DFT results

1. ZnO, +0.8% uniaxial strain parallel to [1-100]: HSE06@PBE calculated electronic band gap 2.45 eV; vs lab value: unstrained ZnO (wurtzite, P63mc): band gap 3.2 eV
2. pyrite IrTe₂, -1.5% uniaxial strain parallel to [111]: DFT-PBE calculated electronic band gap 0.00 eV; vs lab value: unstrained IrTe2 (C2/m): band gap 0 eV (a metal, no gap)
3. trigonal Cd₃Ag₂Au₃Pd₄ (P-3m1, trigonal): MS2 calculated electronic band gap 0.00 eV
4. hexagonal GaBNAs (P-6m2, hexagonal): r²SCAN+D3(BJ) calculated electronic band gap 0.88 eV